Calculated properties

Compound	Symmetry	Case	Functional	Remark	Result	experimental value
β-krypton difluoride	-	at 2 GPa	rev-vdW-DF2	-	hole mass (harmonic mean over directions) 1.827 m_e	-
Ta2Ti3	C2/m	-	MACE-MPA-0 (machine-learned potential)	doubtful: it relaxed to a cell whose proportions differ from the given one's by over 8%; without LO-TO splitting	top optical phonon 189 cm-1	-
Mg4SiGeO8	F-43m	+1.5% biaxial strain in the (001) plane	rigid-ion Morse (force field)	-	energy relative to the unstrained cell 3.761 meV/atom; mean in-plane stress, positive in tension 3.882 GPa	-
scandium dioxide (ScO2)	I4_1/amd	-	DFT-PBEsol	-	calculated band gap 0.00 eV	-
tetragonal bilayer strontium ruthenate	-	+2% biaxial strain in the (110) plane, other dimensions held	HISS	-	net moment 0.33 μB/atom	-
BaPdCl6	R-3m	-	PET-OMat-S+D3(BJ) (machine-learned potential)	-	energy of formation -1.48 eV/atom	-
C6H14O5	C2	at 1.5 GPa	rVV10	without LO-TO splitting	top optical phonon 3225 cm-1	-
YLuN2	P-3m1	at 8 GPa	optB88-vdW	-	volume 13.4 Å³/atom	-
CsK2AsO4	I-42m	-1% uniaxial strain along [110]	DFT-r2SCAN	-	volume 20.2 Å³/atom	-
MgBeGe2P4	I-4	on the lattice of MgBeSi2P4	DFT-r2SCAN	-	shear modulus (Hill average) 48.32 GPa; Young's modulus (Hill average) 124.6 GPa; elastic constant C11 142.6 GPa; elastic constant C12 71.86 GPa; elastic constant C13 78.64 GPa	-
Mo3Ru4Co	Cmm2	-	DFT-HSE06	-	density of states within about 0.2 eV of the Fermi level 0.622 states/eV per atom; shear modulus (Hill average) 121.2 GPa; Young's modulus (Hill average) 320.7 GPa; Poisson's ratio (Hill average) 0.323; longitudinal speed of sound in a polycrystal 6.392 km/s; transverse speed of sound in a polycrystal 3.267 km/s	-
AmBi	R-3m	-	DFT-PBEsol	doubtful	density of states within about 0.4 eV of the Fermi level 2.286 states/eV per atom	-
BaAg2AlTe4	I-42m	on the lattice of BaAg2AlSe4	rMS-RPBEl	-	density of states within about 0.2 eV of the Fermi level 0.301 states/eV per atom	-
MgTl2HfTe4	P4/nbm	-	TM	-	mean electron mass 0.31 m_e	-
MnZn	P4/mmm	-	DFT-r2SCAN	-	volume 14.3 Å³/atom	MnZn (Pm-3m): volume 14.47 Å³/atom (diffraction)
InAlO3	R3c	-	AM05	-	hole mass (harmonic mean over directions) 2.846 m_e	-
CoMoIrRh	Pmmm	-	DFT-PBEsol	-	energy of formation -0.15 eV/atom	-
Zr2InN MAX phase	-	-1% uniaxial strain along [0001]	DFT-HSE06	-	calculated band gap 0.00 eV	-
CaPt6B2	P6/mmm	at 1.5 GPa	DFT-r2SCAN	-	lattice constant a 5.544 Å; lattice constant c 5.475 Å; density 14.04 g/cm³; mean distance to the nearest neighbour 2.233 Å; shortest distance from Pt to its first shell of neighbours 2.128 Å; longest distance from Pt to its first shell of neighbours 2.128 Å	-
Rb2SnH5F	I4mm	+2.25% uniaxial strain along [100]	DFT-HSE06	-	calculated band gap 2.98 eV	-
PtCuZn4	C2/m	-	BEEF-vdW	-	density of states within about 0.2 eV of the Fermi level 0.301 states/eV per atom	-
Cd5Se4Te	Immm	-	PET-OMat-S (machine-learned potential)	without LO-TO splitting	top optical phonon 146 cm-1	-
PtSe2O6F2	P-3	-	DFT (LDA)	doubtful: it relaxed to a cell whose proportions differ from the given one's by over 8%	density of states within about 0.4 eV of the Fermi level 0.462 states/eV per atom	-
PbCd3S3Se	R3m	-	LAK	doubtful: it includes the strain energy of another functional's geometry	energy of formation -0.80 eV/atom	-